Computed values

crystal & space group & system & theory & remark & result & measured \\
\hline
CuZnGaSe3 & Cm & - & HSE06 & - & computed bandgap 1.16 eV & - \\
MgMoF$_{5}$ & C2/c, #15 & $\mathrm{Sc_{Mg}}$, 1/4 substitution & HSE06 & not the ground state; doubtful: it includes the strain energy of another functional's geometry & substitution energy E$_{sub}$ -0.04 eV & - \\
MgY$_{3}$Ir$_{2}$ (101) surface & P4/mmm, #123 & film thickness 9.9 Å & HSE06 & - & work function 3.45 eV & - \\
ZnTiO$_{3}$ & P-1, #2 & $\mathrm{Vac_{O}}^{0}$ (4-fold site), 30 atoms/cell & PBEsol & - & computed largest spacing between adjacent energy levels near the Fermi level 1.730 eV; computed gap between the highest occupied and lowest unoccupied levels 1.730 eV & undoped ZnTiO3 (R-3): band gap 3.1 eV \\
Ac$_{2}$MnNiO$_{6}$ & C2/m, #12 & - & PBEsol & - & computed largest spacing between adjacent energy levels near the Fermi level 0.455 eV; computed gap between the highest occupied and lowest unoccupied levels 0.455 eV & - \\
Hf$_{5}$Te$_{4}$ (110) surface & I4/m, #87 & film thickness 15.0 Å & HSE03 & - & density of states within about 0.2 eV of the Fermi energy 0.454 states/eV per atom & - \\
Sr$_{2}$GeO$_{4}$ & P2$_{1}$/c, #14 & $\mathrm{P_{O}}$ (site 1 of 4), 1/16 substitution & r2SCAN & - & net μ$_{spin}$ per cell 1 Bohr magnetons; maximum local spin moment 0.397 Bohr magnetons & - \\
Zr$_{2}$NiZn$_{3}$ (10-10) surface & P6$_{3}$/mmc, #194 & film thickness 4.4 Å & HISS & - & work function 3.44 eV & - \\
BiSb$_{2}$GaTe$_{6}$ & Cm, #8 & $\mathrm{Vac_{Te}}^{0}$ (site 4 of 6), 30 atoms/cell & LDA & doubtful: the average over energy may be far from the value at the Fermi level itself, and can even change the other way & density of states within about 0.4 eV of the Fermi energy 0.313 states/eV per atom & - \\
Ag$_{2}$AuSn & P4/mmm, #123 & $\mathrm{Sn_{Au}}^{0}$, vs. pure elements, 32 atoms/cell & PET-OMat-S (machine-learned potential) & - & E$_{f}$ 0.59 eV & - \\
TiAu$_{2}$Sn & P4/mmm, #123 & $\mathrm{Vac_{Sn}}^{0}$, 32 atoms/cell & r2SCAN & - & density of states within about 0.4 eV of the Fermi energy 0.791 states/eV per atom & - \\
Sr$_{2}$Pd$_{4}$P$_{3}$ & I-4m2, #119 & $\mathrm{Te_{P}}$ (4-fold site), 1/15 substitution & WC & - & density of states within about 0.4 eV of the Fermi energy 0.411 states/eV per atom & - \\
Zr6CoIn2 & P-62m & Mg substituting for In, 16.7% Mg & HSE06 & - & density of states within about 0.4 eV of the Fermi energy 0.796 states/eV per atom & - \\
wurtz-stannite AgCd2GaSe4 & Pmn21 & - & PBEsol & - & computed largest spacing between adjacent energy levels near the Fermi level 0.411 eV; computed gap between the highest occupied and lowest unoccupied levels 0.411 eV & band gap 1.7 eV (293 K, optical absorption edge) \\
NpAl$_{2}$ & Fd-3m, #227 & $\mathrm{Vac_{Np}}^{0}$, 24-site supercell, μ_Np at the Np-rich limit & r2SCAN & doubtful: it includes the strain energy of another functional's geometry & E$_{f}$ 1.16 eV & - \\
NbRu$_{2}$Fe & P4/mmm, #123 & $\mathrm{Vac_{Ru}}^{0}$, vs. pure elements, 32 atoms/cell & BEEF-vdW & doubtful: it includes the strain energy of another functional's geometry & E$_{f}$ 1.82 eV & - \\